DFT results

Task: estimate the r2SCAN meta-GGA result for LiNaNb2O6 [Pmm2].
Answer: crystallographic density D_x 4.126 g cm⁻³, mean distance to the closest neighbouring atom 1.965 Å, unit cell dimension a 3.907 Å, b-axis lattice constant 7.830 Å, lattice constant c 4.101 Å and mean distance d_avg of the 12 nearest atoms from the Li site 2.700 Å

Q: What does DFT-LDA give for InAl2As2Bi [Pm, monoclinic]?
A: The Hill-averaged shear modulus G_H is 29.26 GPa, the isotropic Young's modulus in the Voigt–Reuss–Hill (VRH) scheme is 75.03 GPa, the ν_H is 0.282, the longitudinal sound speed in the polycrystalline material is 4.181 km/s, the shear sound speed (polycrystalline) is 2.304 km/s and the Debye temperature (elastic) is 256.4 K.

Q: What does SCAN+rVV10 give for Ta2ZrC [P63/mmc, hexagonal]?
A: The N(E) within ~0.2 eV of E_F is 0.925 states/eV per atom.

Q: What does DD-r2SCANH give for Al4In3P4As3 [R3m, rhombohedral] (at 1 GPa)?
A: The computed bandgap energy is 1.75 eV.

Task: estimate the DFT (PBEsol) result for Fe2Pb2MgS5 [R3m, rhombohedral].
Answer: crystallographic density D_x 6.198 g cm⁻³, mean distance to the closest neighbouring atom 2.596 Å, unit cell dimension a 3.710 Å, lattice constant c 47.91 Å and mean distance d_avg of the 6 nearest atoms from the Fe site 2.503 Å

Q: What does r2SCAN+D3(BJ)-ATM give for AlCdAgSe3 [Cm, monoclinic]?
A: The formation enthalpy is -0.70 eV atom⁻¹.

Q: What does DFT (PBEsol) give for Ti2MoPt [Fm-3m]?
A: The N(E) within ~0.2 eV of E_F is 0.413 states/eV per atom and the average band velocity magnitude at E_F is 3.228 10⁵ m/s.

Q: What does B1WC give for Hg3CdS2Se2 [Cmm2] (remark: doubtful: the run may have ended in a false, metastable or unconverged electronic or spin state)?
A: The computed bandgap energy is 0.21 eV.

Task: estimate the optB88-vdW result for Rh3CoAs4 [Pm, monoclinic].
Answer: formation enthalpy -0.30 eV atom⁻¹

Task: estimate the r2SCAN meta-GGA result for Pb2RbCsSTe2 [Cm, monoclinic].
Answer: hole effective mass (harmonic mean over directions) 1.016 m0, largest normal-mode wavenumber at the simulation cell's Brillouin-zone center 227.8 cm^-1 and mixing enthalpy with respect to C2/m Cs2Pb2STe2 and C2/m Rb2Pb2STe2 2.070 meV atom⁻¹

Task: estimate the PET-OMat-S (machine-learned potential) result for SnZnCu2S2Te2 [Fmm2, orthorhombic] (remark: without LO-TO splitting).
Answer: highest-frequency Γ mode without LO–TO splitting 268 cm^-1

In experiments on AlLiO2 (P41212), the volume is 10.43 Å³/atom (345 K, diffraction).
Task: estimate the MS2 result for AlLiO2 [I-42d, tetragonal].
Answer: volume 10.0 Å³ per atom